CuH2C10O4F12 (P-1): calculated and measured properties

Volume. Calculations give 11.7 Å³/atom with r2SCAN+D3(BJ)-ATM, 11.15 Å³/atom with r2SCAN+rVV10 and 11.63 Å³/atom with optPBE-vdW. In the lab it is 12.02 Å³/atom (100 K, diffraction).